First-principles data

Within PBE+D3(BJ), monoclinic Nb1 S3 Se1 Sn1 (Pm, #6) is found to have a computed band gap of 0.00 eV. Within HSE06@PBE, the rhombohedral Cd1 Pb1 S1 Se1 (11-20) surface (R3m, #160) (4.0 Å thick layer) is found to have a computed band gap of 2.46 eV. Within r²SCAN, a (110) slab of periclase (magnesium monoxide) (10.4 Å thick layer) is found to have a computed band gap of 2.69 eV. Experiment gives bulk MgO (magnesia, Fm-3m) a band gap of 7.8 eV. Within rigid-ion Morse (force field), Ba2SrTi3O9 (P-3m1) is found to have a bulk modulus of 164 GPa. The (11-20) surface of ScAlO3 (R3c) (7.6 Å film) was studied in PBE (remark: doubtful: it includes the strain energy of another functional's geometry), where its surface energy equals 1.51 J/m². Within PBEsol, a 2D slab of Mo2 S2 Se1 Te1 (remark: doubtful) is found to have an ionization potential of 4.91 eV. chalcopyrite ZnGeAs2 (I-42d) was studied in r²SCAN, where its bulk modulus equals 70 GPa. monoclinic cadmium zinc mercury selenide Cd<sub>2</sub>ZnHgSe<sub>4</sub> (Pc, #7) was studied in r²SCAN (remark: doubtful: it includes the strain energy of another functional's geometry), where its energy of mixing from CdHgSe2 and CdZnSe2 in the Pmn21 structure equals 4.973 meV/atom. Within PBE, monoclinic ordered Sc<sub>0.8</sub>In<sub>0.2</sub>N (C2/m, #12) is found to have a volume of 11.8 Å³ per atom. Within PBE, the α-divanadium pentoxide (010) surface (Pmmn, #59) (5.8 Å thick layer) (remark: doubtful: it includes the strain energy of another functional's geometry) is found to have a surface energy of 0.44 J/m². Within PBE, the orthorhombic titanium orthosilicate (010) surface (Cmmm, #65) (9.4 Å thick layer) (remark: doubtful: it includes the strain energy of another functional's geometry) is found to have a surface energy of 1.07 J/m². Within PBE, the orthorhombic ordered Ge<sub>0.5</sub>Si<sub>0.5</sub>O<sub>2</sub> (010) surface (Cmmm, #65) (12.3 Å thick layer) is found to have a surface energy of 0.91 J/m². tetragonal Br2 Mg1 Na4 Te2 (I4/mmm, #139) was studied in PBE, where its volume equals 28.1 Å³ per atom. A sheet of Ga6Te2SeS3 was studied in rSCAN, where its ionization potential equals 6.02 eV. A 2D slab of orthorhombic diantimony triselenide (Pnma, #62) (2 layers thick) was studied in LDA, where its ionization potential equals 5.11 eV. As measured, Sb2Se3 (orthorhombic, Pbnm setting, Pnma) has an ionisation energy of 5.13 eV ((100) face, XPS valence band edge and secondary electron cut-off). orthorhombic barium dibromide (Pnma, #62) was studied in PBEsol, where its computed widest gap near the Fermi level equals 4.114 eV and its computed gap between filled and empty levels equals 4.114 eV. monoclinic ordered Hf<sub>0.5</sub>Zr<sub>0.5</sub>O<sub>2</sub> (P2<sub>1</sub>/m, #11) was studied in LDA, where its computed band gap equals 4.12 eV. In<sub>Cd</sub> (site 2 of 4) in trigonal ordered CdSe<sub>0.75</sub>Te<sub>0.25</sub> (P3m1, #156) (substituted fraction x = 1/16) was studied in PET-OMat-S (machine-learned potential), where its substitution energy equals 0.33 eV. Within r²SCAN, ZrO2 (Pnma) is found to have a computed band gap of 4.89 eV. As measured, ZrO2 (phase not stated) has a band gap of 5.6 eV. cubic ordered Si<sub>0.625</sub>Ge<sub>0.375</sub> (P-43m, #215) was studied in PBE, where its transverse speed of sound in a polycrystal equals 4.139 km/s and its elastic Debye temperature equals 488.2 K. Within PET-MAD-S 1.6 (machine-learned potential), tetragonal ordered Cd<sub>0.2</sub>Zn<sub>0.8</sub>Se (I-4m2, #119) is found to have a volume of 23.9 Å³ per atom. Within PBE, zinc orthosilicate-II is found to have a lattice constant a of 7.115 Å and a lattice constant c of 6.509 Å. Experiment gives Zn2SiO4 (I-42d) a = 7.007, c = 6.464 Å (diffraction structure refinement). Within r²SCAN, trigonal Pd-Au-Sn compound PdAuSn<sub>2</sub> (P-3m1, #164) is found to have a density of states within about 0.2 eV of the Fermi level of 0.338 states/eV per atom and a mean Fermi velocity of 9.995 10⁵ m/s. Within PBE, a (010) surface slab of Co-Fe compound CoFe (slab thickness ca. 8 Å, Miller indices {110} in the underlying cubic lattice, Al substitution at the outermost Fe positions) is found to have a work function of 4.51 eV.